formula; space group; system; experiment; method; remark; result
Cd2BiPO6; Cmc21, no. 36; -; -; DFT (r2SCAN); -; calculated smallest valence-to-conduction band gap at the same k-point 3.176 eV
Rh4CuAl3; R-3m, no. 166; +1% [1-100] uniaxial strain, lateral dimensions fixed; -; optB88-vdW; -; calculated energy band gap 0.00 eV
Fe6CSi2; P-62m, no. 189; NSP calculation; -; DFT (LDA); -; near-Fermi-level density of states (DOS, window half-width ≈ 0.2 eV) 1.530 states/eV per atom
RbKAuP; P21/m; -; -; DFT (PBEsol); -; hole effective mass mh* harmonically averaged over directions 1.402 m₀
SbAlPAs; Cm, no. 8; -; -; MACE-MPA-0 (machine-learned potential); -; "G_Hill 10.68 GPa; VRH Young's modulus 29.30 GPa; polycrystalline Poisson's ratio ν (Hill average) 0.371; longitudinal sound velocity vl (polycrystalline) 3.478 km s⁻¹; polycrystalline transverse sound velocity 1.574 km s⁻¹; θD from the mean sound velocity 181.9 K"
V7Ir; I4/mmm, no. 139; -; -; DFT (PBEsol); -; lowest zone-centre optic mode frequency (negative when imaginary) 151.2 cm^-1
NbSn2; Fddd, no. 70; lattice fixed to that of WSn2; -; DFT (PBEsol); -; "near-Fermi-level density of states (DOS, window half-width ≈ 0.4 eV) 0.512 states/eV per atom; G_Hill 63.89 GPa; VRH Young's modulus 167.3 GPa; polycrystalline Poisson's ratio ν (Hill average) 0.310; longitudinal sound velocity vl (polycrystalline) 5.097 km s⁻¹; polycrystalline transverse sound velocity 2.676 km s⁻¹"
Fr2CuCl5; P4/mmm; -1.5% biaxial strain in the (001) plane; -; hybrid DFT (HSE06); doubtful: the k-mesh, or the interpolation on it, may be too coarse; highest spin moment of any atom 0.348 μB
Mo3Co2NiSi3; P3m1; +1% uniaxial strain along [1-100]; -; DFT (PBEsol); -; "near-Fermi-level density of states (DOS, window half-width ≈ 0.2 eV) 0.599 states/eV per atom; strain energy 0.291 meV atom⁻¹; σ (uniaxial, tension positive) 0.808 GPa"
Hf2TiW3C2; P3m1, no. 156; biaxial ε∥ = +0.75%, (0001) plane; -; vdW-DF-cx; -; near-Fermi-level density of states (DOS, window half-width ≈ 0.2 eV) 0.963 states/eV per atom
SrNiPdGaSi; Pma2, no. 28; -; -; hybrid DFT (HSE06); -; formation energy per atom -0.64 eV atom⁻¹
diiron carbide; I4/mcm, no. 140; -; -; DFT (PBEsol); -; "near-Fermi-level density of states (DOS, window half-width ≈ 0.2 eV) 0.892 states/eV per atom; spin polarization ratio near the Fermi energy -31.10 %; highest spin moment of any atom 1.694 μB"
titanium(III) oxide chloride; Pmmn, no. 59; -1.5% uniaxial strain parallel to [010]; -; r2SCAN+D3(BJ); doubtful: the average over energy may be far from the value at the Fermi level itself, and can even change the other way; near-Fermi-level density of states (DOS, window half-width ≈ 0.2 eV) 0.506 states/eV per atom
KPH; P1, no. 1; +3% uniaxial strain parallel to [100]; -; GW (G0W0 from r2SCAN); -; calculated energy band gap 3.80 eV
NbAg2; Immm, no. 71; -; -; DFT (LDA); without LO-TO splitting; top zone-centre optical mode 196 cm^-1
C5H4N2O3S2; P-1; -2.4% biaxial strain in the (001) plane; -; r2SCAN+D3(BJ); -; effective mass of electrons 2.26 m₀
BaLi2GeS4; P-42c; -; BaLi2GeS4 (I-42m): band gap = 3.66 eV (powder); hybrid DFT (HSE06); -; calculated energy band gap 2.33 eV
SnGeSi4; P-3m1, no. 164; -; -; DFT (r2SCAN); -; average volume per atom 22.7 Å³/atom
BaZn2Bi2; I4/mmm; -; -; MACE-MPA-0 (machine-learned potential); -; incompressibility 38 GPa
NaCaScF6; P3, no. 143; -; -; hybrid DFT (HSE06); -; calculated energy band gap 8.76 eV
La4AsSe7; P-4m2, no. 115; -; -; HISS; -; calculated energy band gap 0.00 eV
carbon dioxide; P42/mnm, no. 136; -; -; SevenNet-0+D3(BJ) (machine-learned potential); doubtful: it relaxed to a cell whose proportions differ from the given one's by over 8%; "single-crystal elastic constant C11 11.51 GPa; single-crystal elastic constant C12 14.41 GPa; single-crystal elastic constant C13 10.54 GPa; single-crystal elastic constant C33 43.05 GPa; single-crystal elastic constant C44 8.45 GPa"
pentacene; P-1, no. 2; under an applied pressure of 1 GPa; C22H14 (P-1) at ambient pressure: optical gap = 1.78 eV (10 K, reflectance and transmission); HISS; -; calculated energy band gap 1.17 eV
PuAl3; Pm-3m; +4.5% biaxial strain in the (001) plane; -; DFT (PBEsol); -; "near-Fermi-level density of states (DOS, window half-width ≈ 0.4 eV) 1.157 states/eV per atom; max. Γ phonon freq. (computed cell) 273.2 cm^-1; strain energy 37.24 meV atom⁻¹; half-trace of the in-plane stress tensor (compression negative) 6.304 GPa"
HfTiCSi; R3m, no. 160; -; -; SCAN; -; "near-Fermi-level density of states (DOS, window half-width ≈ 0.2 eV) 0.390 states/eV per atom; mean carrier speed at the Fermi energy 5.049 10⁵ m/s"
Ni6CuAgAl4; I4/mmm; -; -; DFT (r2SCAN); -; "near-Fermi-level density of states (DOS, window half-width ≈ 0.4 eV) 0.465 states/eV per atom; G_Hill 61.38 GPa; VRH Young's modulus 164.5 GPa; single-crystal elastic constant C11 289.8 GPa; single-crystal elastic constant C12 66.60 GPa; single-crystal elastic constant C13 160.5 GPa"
Sc3GeN2; P63/mmc; at 3 GPa; -; PET-MAD-S 1.6 (machine-learned potential); -; average volume per atom 13.6 Å³/atom
Sn2GePb; P-6m2, no. 187; biaxial ε∥ = -1.6%, (10-10) plane; -; SevenNet-0 (machine-learned potential); -; "strain energy 1.706 meV atom⁻¹; half-trace of the in-plane stress tensor (compression negative) -0.493 GPa"
Nb3Cr2Mo4; P-3m1; -; -; r2SCAN-L; doubtful; near-Fermi-level density of states (DOS, window half-width ≈ 0.2 eV) 0.658 states/eV per atom
Cr3S4; R-3, no. 148; under an applied pressure of 4 GPa; -; rSCAN; -; near-Fermi-level density of states (DOS, window half-width ≈ 0.4 eV) 0.605 states/eV per atom
HfZr2In; P4/mmm, no. 123; -; -; DFT (LDA); -; near-Fermi-level density of states (DOS, window half-width ≈ 0.2 eV) 0.731 states/eV per atom
UCu2P2; P-3m1; +1.5% biaxial strain in the (10-10) plane; unstrained UCu2P2 (P-3m1): ordered moment = 2 μB (for U); DFT (PBEsol); doubtful; "near-Fermi-level density of states (DOS, window half-width ≈ 0.2 eV) 0.868 states/eV per atom; highest spin moment of any atom 1.733 μB; strain energy 5.472 meV atom⁻¹"